Calculated properties

Compound; Space group; Case; Method; Remark; Result; lab value
Zn₂CuZr; F-43m; -; rSCAN; -; "DOS within ~0.2 eV of EF 0.329 states/eV per atom; mean magnitude of the group velocity on the Fermi surface 6.910 10⁵ m/s"; -
rock-salt PbTe; Fm-3m; +2.25% strain applied along the [110] axis; GGA-PBEsol; without LO-TO splitting; ω_max(Γ) 45 cm⁻¹; unstrained PbTe (Fm-3m): highest zone-centre phonon 31.7 cm⁻¹ (a transverse optical mode, at 300 K)
Al7P4Sb3; R3; -; BEEF-vdW; -; electron effective mass 0.34 m0; -
Cd8S6SeTe; R3m; +2% uniaxial strain along [0001]; r²SCAN; -; "strain energy 2.194 meV atom⁻¹; uniaxial stress (tension positive) 1.325 GPa"; -